Calculated properties

compound & symmetry & case & theory & remark & result & lab value \\
\hline
VZnBr$_{4}$ & C2/m & - & r²SCAN0 & not the ground state & computed energy gap 4.29 eV & - \\
W2Nb2Si3Ge & Pm & - & DFT (PBEsol) & - & lowest zone-center optical phonon frequency (negative if imaginary) 71.38 1/cm; electron-phonon interaction constant lambda 0.395; electron mean free path at room temperature 6.584 nm & - \\
Rb$_{2}$SnHg$_{2}$Te$_{4}$ & C2/m & - & DFT (r2SCAN) & - & volume 36.8 Å³/atom & - \\
LiCa$_{2}$AlO$_{4}$ & I$\bar{4}$2m & - & MACE-MPA-0 (machine-learned potential) & doubtful: it relaxed to a cell whose proportions differ from the given one's by over 8% & volume 14.6 Å³/atom & - \\
delta-AuSn & - & under uniaxial strain of +3% in the [1$\bar{1}$00] direction & hybrid DFT (HSE06) & - & lowest zone-center optical phonon frequency (negative if imaginary) 49.19 1/cm & - \\
SrCu$_{2}$O$_{4}$ & Pmna & - & r²SCAN+D4 & doubtful: it includes the strain energy of another functional's geometry & enthalpy of formation -1.46 eV/atom & - \\
V$_{2}$Zn$_{2}$C & R$\bar{3}$m & - & optB86b-vdW & - & enthalpy of formation -0.29 eV/atom & - \\
CaMgAgAuZn & C222$_{1}$ & - & r²SCAN+D3(BJ)-ATM+SOC & - & density of states within about 0.4 eV of the Fermi energy 0.418 states/eV per atom; mixing energy relative to CaMgAu$_{2}$Zn and CaMgAg$_{2}$Zn in the I$\bar{4}$m2 structure -3.711 meV/atom & - \\
Zr$_{5}$Nb$_{3}$ & P4/mmm & - & PET-OMAD-S (machine-learned potential) & without LO-TO splitting & ω$_{max}$(Γ) 179 1/cm & - \\
TaWMo$_{4}$ & Cmmm & - & hybrid DFT (HSE06) & - & enthalpy of formation -0.11 eV/atom & - \\
Ca3Zr2TiN6 & C2/m & - & hybrid DFT (HSE06) & doubtful & conduction-band effective mass 0.32 m_0 & - \\
Sr$_{2}$MgO$_{2}$ClBr & I4mm & - & MS1 & - & conduction-band effective mass 0.36 m_0 & - \\
MgCaSe$_{2}$ & R3m & - & optB88-vdW & - & conduction-band effective mass 0.23 m_0 & - \\
CdHg$_{2}$Zn$_{3}$Se$_{6}$ & P3m1 & - & DFT (PBEsol) & doubtful & lattice thermal conductivity parallel to c (300 K) 0.484 W/(m·K) & - \\
Ba2Ca2InGa3Al4 & I4mm & - & DFT (PBEsol) & - & enthalpy of formation -0.39 eV/atom & - \\
Ni$_{2}$SnPbO$_{6}$ & R3 & - & PBEsol+DMFT & - & long-time d-shell moment in the paramagnet (maximum over sites) 1.870 μB; largest unscreened (instantaneous) d-shell local moment 1.910 μB & - \\
wolframite-type magnesium molybdate & P2/c & - & MACE-MPA-0 (machine-learned potential) & doubtful: it includes the strain energy of another functional's geometry & energy relative to the Cmcm phase 6.76 meV/atom & - \\
Zn$_{4}$Cu & I4/mmm & - & hybrid DFT (HSE06) & - & density of states within about 0.2 eV of the Fermi energy 0.250 states/eV per atom & - \\
MgCdSSe & P3m1 & at 8 GPa & DFT (r2SCAN) & - & ΔV/V -10.89 % & - \\
ScCo$_{2}$CSi & Fmm2 & - & DFT (r2SCAN) & - & computed energy gap 0.00 eV & - \\
ZrPt$_{2}$S$_{2}$Se$_{4}$ & P3m1 & - & rVV10 & - & bulk elastic modulus 44 GPa & - \\
Zn$_{3}$STe$_{2}$ & Imm2 & - & DFT (r2SCAN) & - & static dielectric constant ε$_{0}$ 10.3 & - \\
MgO (magnesium oxide) & P4$_{2}$/mnm & under uniaxial strain of -1% in the [110] direction & BLYP+D3 & - & volume 12.9 Å³/atom & unstrained MgO (Fm-3m): volume 9.33 Å³/atom (diffraction) \\
Al$_{6}$PAs$_{4}$Sb & Pmm2 & - & DFT (PBEsol) & - & v$_{t}$ (polycrystal) 3.231 km/s; Debye temperature Θ$_{D}$ from the average sound velocity 374.0 K & - \\